With r2SCAN+rVV10, we obtain for FeCl4 in Cmmm a lattice parameter a of 7.572 angstrom, a unit-cell edge length b of 8.574 angstrom and a c-axis lattice parameter of 3.470 angstrom.

With r2SCAN, we obtain for a W_Ta center in TaTiMg in P4/nmm (sublattice concentration 1/8) a lattice parameter a of 3.273 angstrom, a c-axis lattice parameter of 10.70 angstrom, a mean dopant–neighbour distance over the 14 closest atoms of 2.985 angstrom and a change in cell volume per atom of -0.606 %.

Calculations on a Hg_Zn center in ZnCd3O4 in Pmn21 (sublattice concentration 1/4) with PBEsol yield a lattice parameter a of 7.078 angstrom, a unit-cell edge length b of 6.141 angstrom, a c-axis lattice parameter of 5.612 angstrom, a mean dopant–neighbour distance over the 4 closest atoms of 2.241 angstrom and a change in cell volume per atom of 2.458 %.

Calculations on SnPd2Sc2 in P4/mbm with r2SCAN yield a lattice parameter a of 7.557 angstrom, a c-axis lattice parameter of 3.314 angstrom, a mass per unit volume of 7.397 g/cc, an average nearest-neighbor distance ⟨dNN⟩ of 2.774 angstrom and a separation of the closest pair of atoms of 2.726 angstrom.

With r2SCAN, we obtain for Cd3S2Se in Fdd2 a lattice parameter a of 8.432 angstrom, a unit-cell edge length b of 25.30 angstrom and a c-axis lattice parameter of 11.92 angstrom.

Calculations on an Al_Ge center (site 2 of 2) in SnGe3O8 in C2 (sublattice concentration 1/6) with HSE06 yield a lattice parameter a of 7.294 angstrom, a unit-cell edge length b of 7.567 angstrom, a c-axis lattice parameter of 7.460 angstrom, a mean dopant–neighbour distance over the 4 closest atoms of 1.743 angstrom and a change in cell volume per atom of 3.358 %.

With HSE06, we obtain for Li2MnBr5 in Cm a lattice parameter a of 10.66 angstrom, a unit-cell edge length b of 8.707 angstrom and a c-axis lattice parameter of 6.275 angstrom.

With HSE06, we obtain for monoclinic double perovskite NbScSr2O6 a lattice parameter a of 5.687 angstrom, a unit-cell edge length b of 5.695 angstrom, a c-axis lattice parameter of 9.839 angstrom, a mass per unit volume of 5.222 g/cc, an average nearest-neighbor distance ⟨dNN⟩ of 2.103 angstrom and a β (conventional cell) of 125.3 °. Experimentally, it has a = 5.697, b = 5.696 Å (X-ray powder diffraction, on the paper's own axes).